Calculated properties

Compound  Space group  System  Method  Result  measured
Co2 Mo1 Ru1  I4/mmm  -  DFT-PBEsol  formation enthalpy 0.01 eV/atom  -
As1 Au3 H3 La3 P2  R3  -  WC  computed E_gap 0.36 eV  -
Sc3Si  Pm-3m  -  PET-MAD-S 1.6 (machine-learned potential)  cell volume per atom 19.9 Å³/atom  -
Cu2 Gd1  Imma  under biaxial strain of +3% in the (001) plane  DFT-PBEsol  lattice parameter a 4.407 Å; b-axis lattice constant 6.958 Å; lattice parameter c 6.978 Å; volumetric mass density 8.826 g/cm^3; ⟨dNN⟩ 2.618 Å; shortest bond length from Cu to its first coordination sphere 2.456 Å  Cu2 Gd1 (orthorhombic, distorted AlB2-type, Imma): a = 4.32, b = 6.858, c = 7.33 Å (diffraction, on the paper's own axes)